{"compound": "Co2NiSi6(11-20) surface", "space_group": "P-3m1", "system": "5.6 Å thick", "method": "BLYP", "remark": "doubtful: it includes the strain energy of another functional's geometry", "surface formation energy [J/m^2]": 0.97}
{"compound": "ruthenium diselenide (RuSe2)", "space_group": "Pnnm", "system": "(1 0 0) facet, 9.8 Å thick", "method": "GGA-PBE", "workfunction [eV]": 4.77}
{"compound": "L12 PdNi3", "method": "LDA", "remark": "doubtful: it includes the strain energy of another functional's geometry", "mixing enthalpy (reference states: Ni and Pd, both in space group Fm-3m) [meV per atom]": 40.12}
{"compound": "Al2GaIn2As5", "space_group": "R3m", "method": "MACE-MPA-0 (machine-learned potential)", "lowest zone-center optical phonon frequency (negative if imaginary) [cm-1]": 33.66}
{"compound": "trititanium pentoxide (Ti3O5)", "system": "(001)-oriented slab, thickness ≈ 10 Å, Hf substituted for the outermost Ti", "method": "r²SCAN", "workfunction [eV]": 2.39}
{"compound": "petříčekite (copper diselenide)", "system": "(1 0 0) facet, 5.1 Å thick", "method": "revPBE", "remark": "doubtful: it includes the strain energy of another functional's geometry", "surface formation energy [J/m^2]": 0.32}
{"compound": "matlockite (PbFCl)", "space_group": "P4/nmm", "system": "(100) surface, 4.1 Å film", "method": "HSE06@PBE", "electron affinity [eV]": 2.95}
{"compound": "lithium hafnate (Li2HfO3)", "space_group": "C2/m", "system": "(1 0 0) facet, 9.3 Å thick", "method": "GGA-PBEsol", "electron affinity [eV]": 1.97}
{"compound": "Sn2Si3C4Ge", "space_group": "R3m", "method": "MACE-MPA-0 (machine-learned potential)", "lowest zone-center optical phonon frequency (negative if imaginary) [cm-1]": 58.78}
{"compound": "TiGeSi", "space_group": "C2/c", "method": "GGA-PBE", "V/N [Å^3/atom]": 15.1}
{"compound": "PbSnCs2I6", "space_group": "P4/m", "method": "GGA-PBE", "density [g/cm3]": 4.507, "mean distance to the closest neighbouring atom [Å]": 3.351, "Sn–neighbour distance averaged over the 6 closest atoms [Å]": 3.191, "Pb–neighbour distance averaged over the 6 closest atoms [Å]": 3.231}
{"compound": "In4NP2As", "space_group": "R3m", "method": "PET-OMat-S+D3(BJ) (machine-learned potential)", "lowest zone-center optical phonon frequency (negative if imaginary) [cm-1]": 33.29}
{"compound": "MoP2", "space_group": "Cmc21", "system": "(010) surface, 11.1 Å film", "method": "r²SCAN", "workfunction [eV]": 4.87}
{"compound": "MoPt2-type Ni2V(0 0 1) surface", "system": "11.4 Å thick", "method": "MEAM (force field)", "surface formation energy [J/m^2]": 2.44}
{"compound": "luzonite-type Ga3InAs4", "system": "neutral Ga-site vacancy, periodic cell with 32 atoms", "method": "GGA-PBE", "remark": "doubtful: the moment doesn't fit the electron count, so bands are partly filled on this k-mesh", "net μ_spin per cell [μB]": 1.528, "highest spin moment of any atom [μB]": 0.083}
{"compound": "stishovite (silica)", "space_group": "P4_2/mnm", "system": "F dopant on an O site, 25% F substitution", "method": "PBEsol0", "computed widest gap in the density of states around EF [eV]": 2.376, "computed E_gap (HOMO-LUMO) [eV]": 0.000, "experimental value": "undoped SiO2 (P42/mnm): optical gap = 8.75 eV (single crystal, 290 K, optical absorption threshold)"}
{"compound": "rutile tin dioxide(1 0 0) surface", "space_group": "P4_2/mnm", "system": "9.5 Å thick", "method": "GGA-PBEsol", "surface formation energy [J/m^2]": 1.28}
{"compound": "HfTaSi4", "space_group": "Pmma", "method": "LDA", "near-Fermi-level density of states (DOS, window half-width ≈ 0.4 eV) [states/eV per atom]": 0.384}
{"compound": "W4S7Se", "space_group": "P3m1", "system": "neutral S self-interstitial, pure-element reservoirs, 48-atom supercell", "method": "MACE-MPA-0 (machine-learned potential)", "remark": "doubtful: it includes the strain energy of another functional's geometry", "ΔEf [eV]": 2.86}
{"compound": "Al2PAs", "space_group": "R3m", "system": "Pb dopant on an Al site (next to 3 As and 1 P), -1% (0001) biaxial strain ({111} of the parent cubic lattice), 1 out of 14 replaced", "method": "LDA", "remark": "doubtful", "net μ_spin per cell [μB]": 0.374, "highest spin moment of any atom [μB]": 0.038}
{"compound": "MgCaGe(1 1 0) surface", "space_group": "F-43m", "system": "4.8 Å thick", "method": "PET-OMat-S (machine-learned potential)", "surface formation energy [J/m^2]": 0.60}
{"compound": "Ni2SeTe", "space_group": "P4mm", "system": "2D sheet, 2 ML", "method": "r²SCAN", "near-Fermi-level density of states (DOS, window half-width ≈ 0.2 eV) [states/eV per atom]": 1.040}
{"compound": "Cs2BrCl", "space_group": "Fm-3m", "method": "PBE0", "computed electronic band gap [eV]": 6.96}
{"compound": "W", "system": "(001) film, about 8 Å thick, with Mo for the outermost W", "method": "GGA-PBEsol", "workfunction [eV]": 4.36}
{"compound": "silver tin diselenide (AgSnSe2)", "space_group": "R-3m", "system": "neutral Se-site vacancy, periodic cell with 28 atoms", "method": "GGA-PBE", "average displacement of first-nearest-neighbor atoms away from the defect site [Å]": 0.085, "displacement d_max of the most displaced host atom [Å]": 0.117}
{"compound": "Sn2GeSi(0 1 0) surface", "space_group": "Cm", "system": "5.5 Å thick", "method": "GGA-PBEsol", "surface formation energy [J/m^2]": 0.42}
{"compound": "iron tetraboride (FeB4)", "space_group": "Pnnm", "system": "(0 1 0) facet, 7.9 Å thick", "method": "WC", "workfunction [eV]": 5.82}
{"compound": "Mo2SeTe3", "space_group": "Pm", "system": "2D sheet, 2 ML", "method": "GGA-PBEsol", "computed electronic band gap [eV]": 0.00}
{"compound": "GeSc2TiO6", "space_group": "R3", "method": "LDA", "ΔEf [eV/atom]": -3.21}
{"compound": "B2 FeCo(1 1 0) surface", "space_group": "Pm-3m", "system": "7.9 Å thick", "method": "GGA-PBEsol", "workfunction [eV]": 5.00}
{"compound": "MnGaAlSe4", "space_group": "R3m", "method": "PBE+D3(BJ)", "ΔEf [eV/atom]": -0.53}
{"compound": "marcasite-type ruthenium diantimonide(0 1 0) surface", "space_group": "Pnnm", "system": "6.7 Å thick", "method": "GGA-PBEsol", "workfunction [eV]": 4.70}